{"compound": "tetragonal Zr3GeO8", "space_group": "I-42m", "method": "r2SCAN+D3(BJ)", "volume [Å³/atom]": 10.9, "observed": "volume = 10.91 Å³/atom (diffraction)"}
{"compound": "orthorhombic ordered Ba0.5Sr0.25Ca0.25", "space_group": "Cmmm", "method": "r²SCAN", "density of states within about 0.2 eV of the Fermi level [states/eV per atom]": 1.213, "Drude plasma energy (mean over directions) [eV]": 2.291, "resistivity times mean free path, ρλ (mean over directions) [10⁻¹⁶ Ω m²]": 33.72}
{"compound": "tetragonal ordered LaRuSi0.75Ge0.25", "space_group": "I4mm", "method": "HSE", "remark": "without LO-TO splitting", "highest zone-center phonon [cm-1]": 360}
{"compound": "hcp Au", "space_group": "P63/mmc", "system": "-1% uniaxial strain along [11-20]", "method": "DFT-LDA", "remark": "without LO-TO splitting", "highest zone-center phonon [cm-1]": 163}